rVV10 run on LuSnPBr [R3m], +1.5% uniaxial strain along [0001] finished: mean atomic volume = 28.4 A^3/atom
PET-OMat-S (machine-learned potential) run on TaInS2 [P6_3/mmc] finished: mean atomic volume = 21.4 A^3/atom
PBE+D3 run on Ba2BiSbO6 [R-3] finished: mean atomic volume = 16.5 A^3/atom [measured: volume 15.66 Å³/atom (diffraction)]
PET-MAD-S 1.6 (machine-learned potential) run on ordered Si2.5Ge0.5P4 [Cc] finished: mean atomic volume = 20.9 A^3/atom
AM05 run on PtCu2 [P-3m1] finished: mean atomic volume = 12.7 A^3/atom
MACE-MPA-0 (machine-learned potential) run on ilmenite-type sodium niobate finished: mean atomic volume = 13.5 A^3/atom [measured: volume 12.83 Å³/atom (diffraction)]
PET-OMAD-S (machine-learned potential) run on half-Heusler LuAuSn finished: mean atomic volume = 23.6 A^3/atom [measured: volume 23.58 Å³/atom (diffraction)]
GGA-PBEsol run on CaAl2ZrO6 [I-42m], at 5 GPa finished: mean atomic volume = 9.5 A^3/atom
PET-MAD-S 1.6 (machine-learned potential) run on magnesium fluoride [Imma], initially C2/m finished: mean atomic volume = 18.0 A^3/atom [measured: MgF2 (P42/mnm): volume 10.73 Å³/atom (diffraction)]
SevenNet-l3i5 (machine-learned potential) run on Ti6GaAs [P-6m2], +2% equibiaxial strain in (0001) finished: mean atomic volume = 16.3 A^3/atom
MACE-MPA-0 (machine-learned potential) run on TiMoS3 [P21/m] finished: mean atomic volume = 17.0 A^3/atom
PET-MAD-S 1.6 (machine-learned potential) run on TiNbCN [Cm], -0.75% equibiaxial strain in (001) finished: mean atomic volume = 10.4 A^3/atom
SevenNet-0+D3(BJ) (machine-learned potential) run on β-Ga2O3 [C2/m], +2% uniaxial strain along [010] finished: mean atomic volume = 10.8 A^3/atom [measured: unstrained Ga2O3 (C2/m): volume 10.44 Å³/atom (273 K, diffraction)]
optB88-vdW run on ZrWTe4 [P2/m] finished: mean atomic volume = 29.1 A^3/atom
PBE+D3(BJ) run on demicheleite-(I) (bismuth sulfoiodide) finished: mean atomic volume = 29.9 A^3/atom [measured: volume 29.62 Å³/atom (diffraction)]
PBE+U run on CsGdW2O8 [C2/c] finished: mean atomic volume = 14.6 A^3/atom